crystal	symmetry	system	measured	method	result
Rb2AuLiSe2	C2/m	-	-	HSE	calculated smallest direct gap 2.827 eV; hole mass (harmonic mean over directions) 1.239 m_e
AuSrBaP	F-43m	-	-	HSE	calculated smallest direct gap 1.350 eV; hole mass (harmonic mean over directions) 0.243 m_e; shear modulus (Hill average) 23.69 GPa; Young's modulus (Hill average) 60.06 GPa; elastic constant C11 94.72 GPa; elastic constant C12 17.21 GPa
ScInAl2N4	R-3m	-1.2% biaxial strain in the (0001) plane	-	B3LYP	calculated smallest direct gap 3.938 eV
sudovikovite (PtSe2)	-	at the lattice parameters of CrSe2	-	HSE	calculated smallest direct gap 1.238 eV
GaInCuAgTe4	I-4	-	-	HSE	calculated smallest direct gap 1.090 eV
PdCaF6	Fm-3m	under biaxial strain of +3% in the (111) plane	-	LDA	calculated smallest direct gap 1.990 eV
Sn3S2Se4	Cm	+1% biaxial strain in the (001) plane	-	HSE06+D3(BJ)	calculated smallest direct gap 1.513 eV
H2AlBr5	P1	-	-	HSE06+D3(BJ)	calculated smallest direct gap 5.540 eV; shear modulus (Hill average) 5.07 GPa; Young's modulus (Hill average) 12.27 GPa; Poisson's ratio (Hill average) 0.210
As2O3	Fdd2	-	As2O3 (monoclinic, P21/c): band gap 4.0 eV	r²SCAN	calculated smallest direct gap 4.241 eV
YSO	Cmce	at the lattice parameters of LaSO	-	HSE	calculated smallest direct gap 2.820 eV
Cu2HgSiSeTe3	Cm	-3.6% uniaxial strain along [100], other dimensions held	-	HSE	calculated smallest direct gap 0.903 eV; energy relative to the unstrained cell 10.91 meV/atom; uniaxial stress, positive in tension -3.454 GPa
TiAuAl	F-43m	-	-	GW (G₀W₀@r²SCAN)	calculated smallest direct gap 1.413 eV
Ga5In3P2As6	R3m	strained +3.6% in shear between [1-100] and [0001]	-	r²SCAN	calculated smallest direct gap 0.282 eV
HgSrAsH	P3m1	-	-	QSGW	calculated smallest direct gap 1.160 eV
WSSe	P-6m2	+3.6% shear strain between [1-100] and [0001]	WSSe (alloy, P63/mmc): optical gap 1.77 eV (1 layer, micro-photoluminescence peak)	LDA	calculated smallest direct gap 1.071 eV
AlGa4BAs6	P3m1	at the lattice parameters of Ga4AlBP6	-	HSE	calculated smallest direct gap 0.979 eV